PBEsol gives tetragonal CdHg3Se4 (space group No. 121) a softest optical mode frequency at q = 0 (negative if unstable) of 21.13 cm^-1, an isotropic average of the lattice thermal conductivity tensor at 300 K of 0.940 W/(m K), a κ_L,c(300 K) of 0.920 W/(m K) and an average κ_L at 300 K (isotopically pure) of 0.943 W/(m K).
r2SCAN gives triclinic Ag2Zn2In2TeSe5 (space group No. 1) an average volume per atom of 27.2 Å³ per atom.
r2SCAN gives triclinic SiGeN2O (space group No. 1) (+1.5% biaxial strain in the (001) plane) an elastic strain energy of 4.266 meV atom⁻¹ and a mean biaxial stress (tension positive) of 3.777 GPa.
HSE06 gives rhombohedral In2Al5As4P3 (space group No. 160) (-0.5% biaxial strain in the (0001) plane) a calculated band-gap energy of 1.52 eV.
PBEsol gives orthorhombic ScSbO4 (space group No. 65) a harmonic average of the effective mass of holes over crystal directions of 1.632 mₑ, a modulus of rigidity (Hill average) of 91.99 GPa, a Hill Young's modulus E_H of 236.4 GPa, a Poisson's ratio (Voigt–Reuss–Hill average) of 0.285 and a longitudinal sound speed in the polycrystalline material of 7.555 km s⁻¹.
PET-MAD-S 1.6 (machine-learned potential) predicts that tetragonal Pd7In (space group No. 139) has a modulus of rigidity (Hill average) of 42.95 GPa, a Hill Young's modulus E_H of 118.1 GPa, a C11 of 190.2 GPa, a C12 of 133.2 GPa, a C13 of 145.9 GPa and a C33 of 187.3 GPa.
Experiment gives CdTe (F-43m) a band gap of 1.51 eV (single crystal, 300 K, optical absorption). GW (G₀W₀@r2SCAN) predicts that zinc-blende CdTe (space group F-43m) has a calculated band-gap energy of 1.55 eV.
When ScSi2 (P6/mmm) is measured, the volume is 15.02 Å³/atom (diffraction). LDA gives orthorhombic ScSi2 (space group No. 63) an average volume per atom of 15.8 Å³ per atom.
MACE-MPA-0 (machine-learned potential) gives rhombohedral Ta2FeZn3 (space group No. 166) (remark: not the ground state) a C44 of 95.72 GPa, a maximum phonon frequency at Γ (simulation cell) of 316.3 cm^-1, a Poisson's ratio (Voigt–Reuss–Hill average) of 0.304, a longitudinal sound speed in the polycrystalline material of 4.760 km s⁻¹, a v_t (polycrystal) of 2.528 km s⁻¹ and a θ_D from elastic constants of 344.1 K.
HSE06 gives monoclinic Li2Pb2Se3 (space group No. 12) a theoretical density of 6.009 g/cm^3, a mean nearest-neighbour (NN) spacing of 2.619 angstrom, an a of 13.86 angstrom, a cell length b of 4.341 angstrom, a lattice parameter c of 6.933 angstrom and an angle β between the conventional lattice vectors a and c of 118.2 deg.
r2SCAN+D3(BJ) gives trigonal Be6S5O (space group No. 157) (+1.6% biaxial strain in the (0001) plane) an average volume per atom of 13.1 Å³ per atom.
PBEsol+SOC gives rhombohedral LiGeP (space group No. 160) a calculated band-gap energy of 0.75 eV.
SevenNet-l3i5 (machine-learned potential) predicts that Ca2GaSn (space group Amm2) has an average volume per atom of 28.8 Å³ per atom.
WC gives rhombohedral Lu2AsBi (space group No. 166) (+2.4% biaxial strain in the (0001) plane, other dimensions held) an electronic DOS in a window of about ±0.2 eV centered on the Fermi energy of 0.167 states/eV per atom and an average electron speed at the Fermi level of 6.635 10⁵ m/s.
PET-OMat-S (machine-learned potential) gives La2Ag3Zn (space group Cm) (remark: without LO-TO splitting) a highest Γ-point phonon frequency of 154 cm^-1.
r2SCAN predicts that cubic RhSn2 (space group No. 225) (+2% biaxial strain in the (001) plane, other dimensions held) (remark: without LO-TO splitting) has a highest Γ-point phonon frequency of 144 cm^-1.
r2SCAN+rVV10 gives triclinic MgCdHg3O5 (space group No. 1) (remark: doubtful) a harmonic average of the effective mass of holes over crystal directions of 2.030 mₑ.
r2SCAN gives tetragonal Ga3Al2N5 (space group No. 119) a ΔE_f of -1.03 eV/atom.
PBEsol predicts that ZnBiTe (space group Pmn21) has an average volume per atom of 26.9 Å³ per atom.
HLE17 predicts that tetragonal BVO4 (space group No. 141) has a calculated smallest valence-to-conduction band gap at the same k-point of 1.096 eV.
r2SCAN+rVV10 gives monoclinic ZrIr2SSe5 (space group No. 8) (at 3 GPa) an a of 13.17 angstrom, a cell length b of 3.627 angstrom, a lattice parameter c of 7.883 angstrom, a theoretical density of 8.305 g/cm^3, a mean nearest-neighbour (NN) spacing of 2.467 angstrom and a d_min(Se–first shell) of 2.481 angstrom.
PBEsol gives Pd5Sn (space group C2) (on the lattice of Ag5Sn) a calculated band-gap energy of 0.00 eV.
HSE03 gives rhombohedral CsLaIn2I6 (space group No. 146) (+1.6% biaxial strain in the (0001) plane) a calculated band-gap energy of 2.94 eV.
AM05 predicts that rutile GeO2 (+6.75% shear strain between [001] and [110]) has a softest optical mode frequency at q = 0 (negative if unstable) of 144.4 cm^-1.
PET-MAD-S 1.6 (machine-learned potential) gives tetragonal Al8NP7 (space group No. 115) a bulk elastic modulus of 91 GPa.
HISS+SOC gives Ca2Zn2S3Se (space group Pm) a calculated smallest valence-to-conduction band gap at the same k-point of 2.976 eV.
HSE06 predicts that Zr3ZnGa3Ge2 (space group P-62m) (remark: doubtful: it includes the strain energy of another functional's geometry) has a ΔE_f of -0.49 eV/atom.
LAK gives tetragonal TaWMo3 (space group No. 107) a calculated band-gap energy of 0.00 eV.
PBEsol predicts that rhombohedral MgTiF6 (space group No. 148) has an average volume per atom of 14.3 Å³ per atom.
PET-OMat-S (machine-learned potential) gives Sn6S2Se3Te (space group C2/m) an average volume per atom of 28.1 Å³ per atom.
HSE06 predicts that tetragonal TaNi2Si2 (space group No. 139) has a bulk elastic modulus of 221 GPa.
PBEsol predicts that Ca2V2O7 (space group P-1) (remark: without LO-TO splitting) has a highest Γ-point phonon frequency of 926 cm^-1.